Computed values

Q: What does PET-OMat-S (machine-learned potential) give for BiSnCu3Ag3 in Pmm2, no. 25?
A: The volume is 18.1 Å³/atom.

Task: estimate the LAK result for Fe2CoO4 in Fd-3m, no. 227 (+1.5% equibiaxial strain in (001)) (remark: doubtful).
Answer: volume 11.2 Å³/atom

Q: What does DFT (LDA) give for Hf3Ti3C4 in P3m1 (remark: doubtful: it includes the strain energy of another functional's geometry)?
A: The ΔE_f is -0.74 eV/atom.

Task: estimate the DFT (LDA) result for CdPb3S4 in R-3m, no. 166 (remark: doubtful).
Answer: CBM effective mass 0.23 m₀

Q: What does DFT (PBE) give for Li6SiMoO8 in Pm, no. 6?
A: The volume is 10.9 Å³/atom.

Q: What does PET-OMAD-S (machine-learned potential) give for Zr2Ba3O7 in I4/mmm, no. 139?
A: The volume is 15.8 Å³/atom.

Q: What does PET-MAD-S 1.6 (machine-learned potential) give for GaIn2N3 in I-4m2, no. 119?
A: The C44 is 100.2 GPa, the polycrystalline Poisson's ratio ν (Hill average) is 0.303, the empirical-model Hv is 10.44 GPa, the longitudinal wave speed c_L in a polycrystal is 6.034 km/s, the S-wave velocity of the polycrystalline material is 3.210 km/s and the Debye temperature (elastic) is 442.3 K.

Task: estimate the DFT (PBE) result for ordered AlP0.5As0.25Sb0.25 in Pmm2, no. 25 (+0.5% uniaxial strain parallel to [100]).
Answer: theoretical smallest direct gap 0.761 eV

Task: estimate the PET-OMat-S (machine-learned potential) result for VZrHfN3 in P3m1, no. 156.
Answer: ΔE_f -1.52 eV/atom

Task: estimate the GFN1-xTB (tight binding) result for 2H-WSe2 (-2.4% equibiaxial strain in (0001)).
Answer: volume 18.1 Å³/atom
As measured, unstrained WSe2 (P63/mmc) has a volume of 20.15 Å³/atom (diffraction).

Q: What does DFT (r2SCAN) give for ZnRu2Ni in P4/mmm, no. 123?
A: The volume is 12.8 Å³/atom.

Task: estimate the GLLB-SC result for ordered Ba0.5Sr0.5HfO3 in P4/mmm, no. 123.
Answer: CBM effective mass 0.56 m₀

Task: estimate the optB88-vdW result for Zn7S4Se3 in R3m, no. 160 (+1.2% equibiaxial strain in (0001)).
Answer: volume 22.3 Å³/atom

Task: estimate the DFT (LDA) result for zinc-blende InSb in F-43m, no. 216 (-0.8% uniaxial strain parallel to [111]).
Answer: theoretical energy band gap 0.00 eV
When unstrained InSb (F-43m) is measured, the band gap is 0.16 eV.

Task: estimate the PBE+D3 result for BiAgZn2O4 in Pmc2_1, no. 26.
Answer: theoretical energy band gap 0.00 eV

Task: estimate the DFT (PBE) result for ordered Sn0.5Si0.5O2 in I4_1md, no. 109 (+0.5% uniaxial strain parallel to [001]).
Answer: CBM effective mass 0.26 m₀